Compound, Symmetry, System, experiment, Functional, Remark, Cell volume per atom [A^3/atom]
TiZrSe2H2Br2, R3m, (2+2) SL, -, rev-vdW-DF2, -, 17.9
NbMoB4, P6/mmm, 1 + 1 superlattice, -, PBEsol, -, 8.8
titanium, P6/mmm, -, Ti (P63/mmc): volume = 17.66 Å³/atom (diffraction), vdW-DF3-opt1, -, 16.5
Cd2HgMgSe4, I-4, (1+1) SL, -, PET-OMat-S+D3(BJ) (machine-learned potential), -, 28.1
ordered Hf0.5Zr0.5N, P6_3/mmc, -, -, PBEsol, -, 11.6
Ca2Cu2AsSb, Pmma, -, -, PET-OMat-S (machine-learned potential), -, 21.9
Fe3W, Cmcm, -, -, EAM (force field), -, 12.5
Sc2HfTiRu2Co2, P4mm, 1 + 1 superlattice, -, SevenNet-l3i5 (machine-learned potential), -, 15.6
RhMo3, Pm-3n, -, -, PET-MAD-S 1.6 (machine-learned potential), -, 15.2
Ni3W, P4/mmm, -, -, PET-OMat-S (machine-learned potential), -, 12.1
W4B3C3, Amm2, (1+1) SL, -, HSE06, "doubtful: the cells may differ in a second way, such as a distortion that only some of them made, so their differences needn't come from the stated change", 11.8
Pt3Ta, P-6m2, -, Pt3Ta (Pmmn): volume = 15.39 Å³/atom (diffraction), MACE-MPA-0 (machine-learned potential), -, 16.2
In8TeSeS2, Pmm2, (1+1) SL, -, HSE06, -, 27.2
tantalum(IV) selenide, R-3m, -, TaSe2 (P63/mmc): volume = 21.58 Å³/atom (diffraction), rev-vdW-DF2, -, 22.3
orthorhombic tin(II) sulfide, Pnma, -, volume = 24.54 Å³/atom (diffraction), r²SCAN+rVV10, -, 24.6
cadmium carbodiimide, R-3m, -, volume = 13.10 Å³/atom (diffraction), PET-MAD-S 1.6 (machine-learned potential), -, 13.2
Ni2W, Cmcm, -, -, r2SCAN, -, 12.2
TiTa, P-6m2, (3+3) SL, -, PET-MAD-S 1.6 (machine-learned potential), -, 18.0
NbHfSeSTe2, P3m1, (2+2) SL, -, r²SCAN+rVV10, -, 25.5
ZrTiGe2O8, I-4m2, 1 + 1 superlattice, -, HSE06, -, 11.1
PbSnO2, P2_1/m, (2+2) SL, -, rev-vdW-DF2, -, 19.2
W3Nb, Immm, -, -, PET-OMat-S (machine-learned potential), -, 16.6
TaZrInAl, P4mm, -, -, PBEsol, -, 18.7
MnCrAs2, Pmn2_1, -, -, HSE06, doubtful: it relaxed to a cell whose proportions differ from the given one's by over 8%, 17.7
GaAlO3, R3c, -, -, r2SCAN, -, 9.1
ordered Ta0.5Nb0.5S2, R3m, (1+1) SL, -, r²SCAN+D3(BJ), -, 19.2
PtPdYb2Sb2, P-4m2, (1+1) SL, -, r2SCAN, -, 23.7
GaZnNi2Pd2Hf2, P-4m2, (1+1) SL, -, MACE-MPA-0 (machine-learned potential), -, 15.3
Sn2Ni2SrBa, Cm, (1+1) SL, -, PBEsol, -, 25.0
AuAgPt6, P4/mmm, (3+3) SL, -, EAM (force field), -, 15.3
CaNaSb, F-43m, -, -, r2SCAN, -, 33.3
ordered InBr0.5Cl0.5, Pmmn, (2+2) SL, -, PET-OMat-S (machine-learned potential), -, 35.7